crystal; symmetry; system; functional; remark; result; measured
Cs3RbOCl2; Immm; -; hybrid DFT (HSE06); -; theoretical lowest direct bandgap 1.730 eV; -
Ti2Pt6B; Fm-3m; -; PBEsol+DMFT; -; "largest screened d-shell local moment in the paramagnetic phase 0.654 Bohr magnetons; largest instantaneous d-electron local moment 1.661 Bohr magnetons; mass enhancement factor 1.288"; -
KFeAlH6; P312; -; MACE-MPA-0 (machine-learned potential); -; "VRH shear modulus G 27.08 GPa; isotropic Young's modulus in the Voigt–Reuss–Hill (VRH) scheme 69.61 GPa; c11 138.4 GPa; c12 47.29 GPa; c13 26.12 GPa; c33 60.00 GPa"; -
PtPdCuGa; P4mm; -; DFT (r2SCAN); -; V/N 14 Å³/atom; -
ZrMo2S8; P-3m1; -; rev-vdW-DF2; doubtful: the cell is unstable against strain in DFT; "c11 31.30 GPa; c12 85.03 GPa; c13 16.50 GPa; c33 21.31 GPa; c44 -19.26 GPa"; -
In3Al2P2Sb3; R3m; +2.4% axial strain in the [1-100] direction; SOGGA; -; V/N 29 Å³/atom; -
Cd4SnSTe2Se2; C2/m; using the Pb4SnSTe2Se2 cell parameters; hybrid DFT (HSE06); -; theoretical energy gap 0.8 eV; -
TiCo; Pm-3m; -1.2% uniaxial strain along [111]; vdW-DF; doubtful; magnetic moment 0.4 μB/atom; -
ScV2; P6/mmm; +1% (0001) biaxial strain; DFT (r2SCAN); -; theoretical energy gap 0.0 eV; -
monoclinic Ag2CO3; -; +2% uniaxial deformation along [001], cell otherwise fixed; DFT (LDA); -; CBM effective mass 0.76 m_0; -
Pt2Ni3IrAl6; Amm2; -; SCAN; -; N(E) within ~0.4 eV of E_F 0.389 states/eV per atom; -
Cu2MoSe4; I-42m; strained +1.2% in shear between [100] and [001]; hybrid DFT (HSE06); -; theoretical energy gap 1.6 eV; -
HfRe2S3Se2Te; Cm; -1.6% biaxial strain in the (001) plane; r2SCAN+rVV10; -; "distance from Re to its farthest first-shell neighbor 2.675 angstrom; out-of-plane strain ε_⊥ for the (001) orientation 1.122 %"; -
Rb2PtC6N6; P-31m; -; DFT (r2SCAN); -; bulk modulus K 15 GPa; -
MgB2GeO6; R-3; -; MACE-MPA-0 (machine-learned potential); -; ΔE_f -2.4 eV/atom; -
MgIn2; I4/mmm; -; mBEEF; -; "N(E) within ~0.2 eV of E_F 0.397 states/eV per atom; average electron speed at the Fermi level 11.81 10⁵ m/s"; -
MgLa2FeO6; C2/m; P = 6 GPa; DFT-PBEsol; -; magnetic moment 0.2 μB/atom; -
alpha-PbO; P4/nmm; strained +6.75% in shear between [100] and [001]; LDA (VWN); -; theoretical energy gap 1.2 eV; unstrained PbO (tetragonal alpha-PbO, P4/nmm): band gap = 1.9 eV (optical measurement)
Ruddlesden-Popper Sr2SnO4; I4/mmm; -1% axial strain in the [110] direction; DFT (r2SCAN); -; V/N 15 Å³/atom; -
MgHgZn2Te2Se2; P1; -; DD-RSH-CAM; -; theoretical lowest direct bandgap 2.014 eV; -
HfZrSiO6; P3m1; using the HfZrTiO6 cell parameters; r2SCAN+rVV10; -; hole effective mass m_h* harmonically averaged over directions 1.341 m_0; -
Ta3Ni; Pm-3n; on the lattice of Ta3Pd; SevenNet-0 (machine-learned potential); -; "VRH shear modulus G 31.58 GPa; isotropic Young's modulus in the Voigt–Reuss–Hill (VRH) scheme 88.64 GPa; c11 231.9 GPa; c12 113.7 GPa; c44 20.18 GPa; Poisson's ratio (Hill) 0.404"; -
Ga5H9; I4mm; -; HSE06+D3; -; theoretical energy gap 3.4 eV; -
TiSe2; Pbcn; using the PbSe2 cell parameters; DFT (r2SCAN); -; theoretical lowest direct bandgap 0.777 eV; TiSe2 (P-3c1): band gap = 0.11 eV (film, 2 layers, 10 K, ARPES)